{"formula": "SrTi₁₁O₂₀", "sg": "P-1, no. 2", "xc": "r²SCAN+U", "band-gap shift per unit pressure [meV/GPa]": -27.7, "theoretical V(dE_g/dV) [eV]": 4.15, "normalized volume derivative of the magnetic moment, (V/M)(dM/dV)": 0.28, "bulk modulus of elasticity [GPa]": 150}
{"formula": "YBiRu2O7", "sg": "Imma", "xc": "r²SCAN", "band-gap shift per unit pressure [meV/GPa]": -10.0, "theoretical V(dE_g/dV) [eV]": 1.88, "theoretical direct band gap deformation potential ∂Eg,dir/∂ln V [eV]": 1.11, "normalized volume derivative of the magnetic moment, (V/M)(dM/dV)": 0.63, "bulk modulus of elasticity [GPa]": 188}
{"formula": "inverse spinel Mg₂TiO₄", "sg": "Imma, no. 74", "lab value": "Mg2TiO4 (cubic inverse spinel, Fd-3m): bulk modulus 148 GPa (powder, 300 K, high-pressure XRD)", "xc": "r²SCAN", "band-gap shift per unit pressure [meV/GPa]": 3.8, "theoretical V(dE_g/dV) [eV]": -0.61, "theoretical direct band gap deformation potential ∂Eg,dir/∂ln V [eV]": -1.21, "bulk modulus of elasticity [GPa]": 160}
{"formula": "Mg₇(HAsO₄)₄(AsO₄)₂", "sg": "P-1, no. 2", "xc": "r²SCAN", "band-gap shift per unit pressure [meV/GPa]": 44.1, "theoretical V(dE_g/dV) [eV]": -4.13, "theoretical direct band gap deformation potential ∂Eg,dir/∂ln V [eV]": -4.47, "bulk modulus of elasticity [GPa]": 93.6}
{"formula": "KCr₃O₈", "sg": "C2/m, no. 12", "xc": "r²SCAN+U", "band-gap shift per unit pressure [meV/GPa]": 11.3, "theoretical V(dE_g/dV) [eV]": -0.31, "theoretical direct band gap deformation potential ∂Eg,dir/∂ln V [eV]": 0.62, "normalized volume derivative of the magnetic moment, (V/M)(dM/dV)": -0.04, "bulk modulus of elasticity [GPa]": 27.4}
{"formula": "Ba2NbF8", "sg": "Cm", "xc": "r²SCAN", "band-gap shift per unit pressure [meV/GPa]": -2.7, "theoretical V(dE_g/dV) [eV]": 0.14, "theoretical direct band gap deformation potential ∂Eg,dir/∂ln V [eV]": 0.18, "normalized volume derivative of the magnetic moment, (V/M)(dM/dV)": 0.00, "bulk modulus of elasticity [GPa]": 51.4}
{"formula": "LuScO3", "sg": "Pnma", "xc": "r²SCAN", "band-gap shift per unit pressure [meV/GPa]": 8.2, "theoretical V(dE_g/dV) [eV]": -1.45, "theoretical direct band gap deformation potential ∂Eg,dir/∂ln V [eV]": -1.63, "bulk modulus of elasticity [GPa]": 177}
{"formula": "RbCuPdF₅", "sg": "Pnma, no. 62", "xc": "r²SCAN", "band-gap shift per unit pressure [meV/GPa]": -38.7, "theoretical V(dE_g/dV) [eV]": 1.20, "theoretical direct band gap deformation potential ∂Eg,dir/∂ln V [eV]": 1.20, "normalized volume derivative of the magnetic moment, (V/M)(dM/dV)": -0.05, "bulk modulus of elasticity [GPa]": 31.1}
{"formula": "chalcopyrite CuGaSe2", "sg": "I-42d", "lab value": "bulk modulus 71 GPa (chalcopyrite)", "xc": "r²SCAN", "band-gap shift per unit pressure [meV/GPa]": 64.9, "theoretical V(dE_g/dV) [eV]": -4.53, "theoretical direct band gap deformation potential ∂Eg,dir/∂ln V [eV]": -4.53, "bulk modulus of elasticity [GPa]": 69.9}
{"formula": "SrAgSb", "sg": "P63/mmc", "xc": "r²SCAN+rVV10", "band-gap shift per unit pressure [meV/GPa]": -34.9, "theoretical V(dE_g/dV) [eV]": 1.59, "bulk modulus of elasticity [GPa]": 45.4}
{"formula": "SrAl2Se2S2", "sg": "Cccm", "xc": "r²SCAN+rVV10", "band-gap shift per unit pressure [meV/GPa]": -33.2, "theoretical V(dE_g/dV) [eV]": 1.27, "theoretical direct band gap deformation potential ∂Eg,dir/∂ln V [eV]": 1.13, "bulk modulus of elasticity [GPa]": 38.4}
{"formula": "MnF₂", "sg": "Pbcn, no. 60", "lab value": "MnF2 (P42/mnm): bulk modulus 88.3 GPa (single crystal, Voigt-Reuss-Hill average of measured single-crystal constants)", "xc": "r²SCAN+U", "band-gap shift per unit pressure [meV/GPa]": -5.0, "theoretical V(dE_g/dV) [eV]": 0.40, "theoretical direct band gap deformation potential ∂Eg,dir/∂ln V [eV]": -0.16, "normalized volume derivative of the magnetic moment, (V/M)(dM/dV)": 0.05, "bulk modulus of elasticity [GPa]": 79.5}
{"formula": "C6H18Cl2MnN18O4", "sg": "P3", "xc": "r²SCAN+rVV10", "band-gap shift per unit pressure [meV/GPa]": -102, "theoretical V(dE_g/dV) [eV]": 2.28, "theoretical direct band gap deformation potential ∂Eg,dir/∂ln V [eV]": 2.25, "normalized volume derivative of the magnetic moment, (V/M)(dM/dV)": 0.00, "bulk modulus of elasticity [GPa]": 22.3}
{"formula": "BaCoF5", "sg": "C2/m", "xc": "r²SCAN+U", "band-gap shift per unit pressure [meV/GPa]": 3.7, "theoretical V(dE_g/dV) [eV]": -0.21, "theoretical direct band gap deformation potential ∂Eg,dir/∂ln V [eV]": -0.28, "normalized volume derivative of the magnetic moment, (V/M)(dM/dV)": 0.02, "bulk modulus of elasticity [GPa]": 58.3}
{"formula": "CoF₂", "sg": "Fm-3m, no. 225", "lab value": "CoF2 (P42/mnm): bulk modulus 104 GPa (at room temperature, by x-ray diffraction under pressure)", "xc": "r²SCAN+U", "band-gap shift per unit pressure [meV/GPa]": 21.0, "theoretical V(dE_g/dV) [eV]": -2.91, "theoretical direct band gap deformation potential ∂Eg,dir/∂ln V [eV]": -0.26, "normalized volume derivative of the magnetic moment, (V/M)(dM/dV)": 0.04, "bulk modulus of elasticity [GPa]": 139}
{"formula": "Sr₄Bi₂O", "sg": "P2₁/m, no. 11", "xc": "r²SCAN+rVV10", "band-gap shift per unit pressure [meV/GPa]": 91.5, "theoretical V(dE_g/dV) [eV]": -2.38, "theoretical direct band gap deformation potential ∂Eg,dir/∂ln V [eV]": -2.38, "bulk modulus of elasticity [GPa]": 26.0}
{"formula": "C₁₇H₂₀F₂N₄O₃S", "sg": "P1, no. 1", "xc": "r²SCAN+rVV10", "band-gap shift per unit pressure [meV/GPa]": -71.4, "theoretical V(dE_g/dV) [eV]": 0.93, "theoretical direct band gap deformation potential ∂Eg,dir/∂ln V [eV]": 0.58, "bulk modulus of elasticity [GPa]": 13.1}
{"formula": "NASICON-type Na₄Hf₂Ge₃O₁₂", "xc": "r²SCAN", "band-gap shift per unit pressure [meV/GPa]": 35.6, "theoretical V(dE_g/dV) [eV]": -3.35, "theoretical direct band gap deformation potential ∂Eg,dir/∂ln V [eV]": -3.35, "bulk modulus of elasticity [GPa]": 94.1}
{"formula": "Cu₆TaVS₈", "sg": "P-4m2, no. 115", "xc": "r²SCAN", "band-gap shift per unit pressure [meV/GPa]": 16.0, "theoretical V(dE_g/dV) [eV]": -0.71, "bulk modulus of elasticity [GPa]": 44.3}
{"formula": "In₈As₇P", "sg": "F-43m, no. 216", "xc": "r²SCAN+rVV10", "band-gap shift per unit pressure [meV/GPa]": 89.0, "theoretical V(dE_g/dV) [eV]": -5.47, "bulk modulus of elasticity [GPa]": 61.4}
{"formula": "Sr₄Ti₃VO₁₂", "sg": "I4/mmm, no. 139", "xc": "r²SCAN+U", "band-gap shift per unit pressure [meV/GPa]": -9.1, "theoretical V(dE_g/dV) [eV]": 1.72, "normalized volume derivative of the magnetic moment, (V/M)(dM/dV)": 0.44, "bulk modulus of elasticity [GPa]": 189}
{"formula": "MgZnSnSe₄", "sg": "I-4, no. 82", "xc": "r²SCAN+rVV10", "band-gap shift per unit pressure [meV/GPa]": 39.8, "theoretical V(dE_g/dV) [eV]": -1.48, "theoretical direct band gap deformation potential ∂Eg,dir/∂ln V [eV]": -1.48, "bulk modulus of elasticity [GPa]": 37.2}
{"formula": "KBaNbS₄", "sg": "Pnma, no. 62", "xc": "r²SCAN+rVV10", "band-gap shift per unit pressure [meV/GPa]": -33.7, "theoretical V(dE_g/dV) [eV]": 0.95, "theoretical direct band gap deformation potential ∂Eg,dir/∂ln V [eV]": 0.95, "bulk modulus of elasticity [GPa]": 28.3}
{"formula": "Sr₃Ga₂As₄", "sg": "C2/c, no. 15", "xc": "r²SCAN+rVV10", "band-gap shift per unit pressure [meV/GPa]": -8.0, "theoretical V(dE_g/dV) [eV]": 0.39, "theoretical direct band gap deformation potential ∂Eg,dir/∂ln V [eV]": 0.29, "bulk modulus of elasticity [GPa]": 49.1}